DFT results

HSE06+D3 gives C3H7PO2 (P-1) (at 3 GPa) a volume of 8.6 Å³ per atom.

HSE06+D3(BJ) predicts that C₁₀H₁₀Cl₂HgN₆O₂ (P1̄) (at 4.5 GPa) has a volume of 9.3 Å³ per atom. Experiment gives C10H10Cl2HgN6O2 (P-1) at ambient pressure a volume of 11.54 Å³/atom (298 K, diffraction).

GGA-PBEsol predicts that Sr₂CoWO₆ (Fm3̄m) (under biaxial strain of +1.6% in the (001) plane) has a volume of 12.4 Å³ per atom. Experiment gives unstrained Sr2CoWO6 (P21/c) a volume of 12.39 Å³/atom (diffraction).

r²SCAN gives rock salt CdS (Fm3̄m) (under biaxial strain of +3.6% in the (111) plane) a volume of 21.1 Å³ per atom. In experiments on unstrained CdS (F-43m), the volume is 24.81 Å³/atom (diffraction).

MS-PBEl predicts that Cs2ScI5 (P4/mmm) (+0.75% uniaxial strain along [001]) has a volume of 56.6 Å³ per atom.

PET-OMat-S+D3(BJ) (machine-learned potential) predicts that wurtzite InP (P6₃mc) has a volume of 25.6 Å³ per atom. As measured, InP (F-43m) has a volume of 25.41 Å³/atom (diffraction).

CHGNet 0.3.0 (machine-learned potential) gives cubic Na₃SbSe₄ (I4̄3m) (at 3 GPa) a volume of 22.7 Å³ per atom. In the lab, Na3SbSe4 (I-43m) at ambient pressure shows a volume of 26.38 Å³/atom (diffraction).

BEEF-vdW gives TiCo (Pm3̄m) (uniaxial strain ε = -3.6% along [111]) a volume of 13.1 Å³ per atom.

SOGGA predicts that MoIrCo₆ (P4/mmm) has a volume of 11.1 Å³ per atom.

GGA-PBEsol predicts that ZrNb₂Mn (P4/mmm) (uniaxial strain ε = +3% along [110]) has a volume of 16.8 Å³ per atom.

LDA gives B2 VRu (uniaxial strain ε = -1.2% along [111]) a volume of 12.9 Å³ per atom. As measured, unstrained VRu (Pm-3m) has a volume of 13.50 Å³/atom (diffraction).

GGA-PBEsol predicts that Ru₂Ir₉Co (P4/mmm) (under biaxial strain of -2.4% in the (001) plane) has a volume of 13.3 Å³ per atom.

rVV10 gives SnMoS₂Se₂ (Pm) (at 2 GPa) a volume of 22.4 Å³ per atom.

OFR2 predicts that RbMgCuTe₂ (I4̄m2) (uniaxial strain ε = +1% along [110]) has a volume of 29.0 Å³ per atom.

GGA-PBEsol predicts that W₂FeB₂ (P4/mbm) (uniaxial strain ε = +1% along [001]) has a volume of 10.3 Å³ per atom.

r²SCAN gives Sc₂ZnSb₄ (P4̄m2) a volume of 24.4 Å³ per atom.

LDA gives HfOBr₂ (R3m) (at 0.5 GPa) a volume of 19.0 Å³ per atom.

rev-vdW-DF2 gives Bi₃InS₆ (R3̄m) (R3̄m configuration, 0% heteroatomic pairs) a volume of 25.1 Å³ per atom.

PET-OMat-S (machine-learned potential) predicts that BaIrRhP₂ (I4̄m2) has a volume of 20.2 Å³ per atom.

r²SCAN gives Mn₃AuN (P4̄m2) (under biaxial strain of +3% in the (110) plane) a volume of 13.7 Å³ per atom.

HSE gives KHgTlCl₆ (P312) a volume of 31.4 Å³ per atom.

r²SCAN predicts that WV₂C (Cmcm) has a volume of 11.3 Å³ per atom.

PET-OMAD-S (machine-learned potential) predicts that CsScTe₂ (Ama2) has a volume of 47.9 Å³ per atom.

r2SCAN+rVV10 gives Ni₅AgSe (P4/mmm) a volume of 12.5 Å³ per atom.

r²SCAN predicts that Y₂Al₃Si₂ (C2/m) (under biaxial strain of -1.2% in the (100) plane) has a volume of 18.7 Å³ per atom. When unstrained Y2Al3Si2 (C2/m) is measured, the volume is 19.11 Å³/atom (293 K, diffraction).

GGA-PBEsol predicts that SnGe₅Se₁₂ (C2) has a volume of 29.4 Å³ per atom.

r²SCAN gives CdAl4As2P2S (Pm) (-1.5% biaxial strain in the (001) plane) a volume of 21.7 Å³ per atom.

SevenNet-0 (machine-learned potential) predicts that Pb2FeTaO6 (P4/mmm) (-2.4% biaxial strain in the (110) plane) (remark: not the ground state) has a volume of 12.9 Å³ per atom.

r2SCAN+D3(BJ) gives YOI (R3̄m) (under biaxial strain of +1.2% in the (0001) plane) a volume of 23.9 Å³ per atom.

r²SCAN predicts that Zr₃Pt₂NiGe₃ (P3m1) has a volume of 18.7 Å³ per atom.

r²SCAN predicts that HfScIr2 (Fm-3m) has a volume of 17.1 Å³ per atom.

HISS predicts that TiZrW₂C₄ (P2/m) has a volume of 10.6 Å³ per atom.